Calculated properties

compound, space group, system, functional, remark, bulk modulus [GPa], measured
WTaFe2, "Fm-3m, #225", -, SevenNet-l3i5 (machine-learned potential), -, 224, -
Bi2RuFeO6, "R3, #146", -, PET-OMat-S (machine-learned potential), -, 104, -
Ti2NbAl9, "C2/m, #12", -, MACE-MPA-0 (machine-learned potential), -, 137, -
Ga2AlSbAs2, "I-4m2, #119", -, PET-MAD-S 1.6 (machine-learned potential), -, 62, -
NbMo2, "P-3m1, #164", -, PET-OMAD-S (machine-learned potential), -, 224, -
Sc2InAlN4, Cm, -, DFT (PBE), -, 193, -
Ga4Te3S, "P3m1, #156", -, PBE+D3, -, 26, -
Fe3CoB4, "Pm, #6", -, PET-OMat-S (machine-learned potential), -, 262, -
Ti2GaB, "P63/mmc, #194", -, PET-OMAD-S (machine-learned potential), -, 111, -
pyrite-type SnO2, "Pa-3, #205", -, DFT (PBEsol), -, 212, "bulk modulus = 246 GPa (powder, multi-anvil X-ray diffraction)"
WMoP2As2, "Cm, #8", -, PET-MAD-S 1.6 (machine-learned potential), -, 152, -
CeLaSb2Te2, "P4mm, #99", -, PET-OMat-S (machine-learned potential), -, 52, -
ZnIn6SiN8, "P3m1, #156", -, GFN1-xTB (tight binding), -, 76, -
BiSe, "P21/c, #14", -, DFT-LDA, -, 36, -
Zn2SSe, P3m1, -, DFT (PBE), -, 63, -
Ge7Se6Te, C2/m, -, DFT-LDA, -, 68, -
Fe2Co2Ni, "R3m, #160", -, MACE-MPA-0 (machine-learned potential), -, 158, -
B1 NaBr, -, -, AM05, -, 19, "bulk modulus = 20.3 GPa (isothermal, static compression)"
LaCrGe2, "Cmcm, #63", -, PET-OMat-S (machine-learned potential), -, 77, -
PtPdSi, "F-43m, #216", fixed PtCoSi cell, DFT (PBEsol), -, 354, -
Sn3TeSe3S2, "R3, #146", -, PET-OMAD-S (machine-learned potential), -, 25, -
SnGeS2, "P4/mmm, #123", -, DFT (PBE), -, 58, -
Mn6PbGe, P4/mmm, -, PET-OMat-S (machine-learned potential), not the ground state, 98, -
TlGaPAs, "Pmm2, #25", -, DFT (PBEsol), -, 62, -
SnSi7, "Pm, #6", -, DFT (PBE), -, 78, -
SrSm, R-3m, -, MACE-MPA-0 (machine-learned potential), -, 21, -
L21 NbRu2Al, -, -, PET-OMat-S (machine-learned potential), -, 224, -
TiHfCN, "P4/mmm, #123", -, PET-OMAD-S (machine-learned potential), -, 246, -
chalcopyrite ZnGeAs2, -, -, PET-OMat-S (machine-learned potential), -, 57, -
GaB5N3As3, Cm, -, PET-OMAD-S (machine-learned potential), -, 163, -
TiSi4C5, "P3m1, #156", -, PET-OMat-S (machine-learned potential), -, 191, -
Na6ZnGa2, "R-3m, #166", -, PET-MAD-S 1.6 (machine-learned potential), -, 21, -